DFT results

* h-BN [P6_3/mmc], -1% biaxial strain in the (0001) plane: DFT (LDA) cell volume per atom 9 Å³ per atom [observed: unstrained BN (P63/mmc): volume 9.04 Å³/atom (diffraction)]
* SnSi2 [I41/amd]: r2SCAN+D3(BJ) cell volume per atom 20 Å³ per atom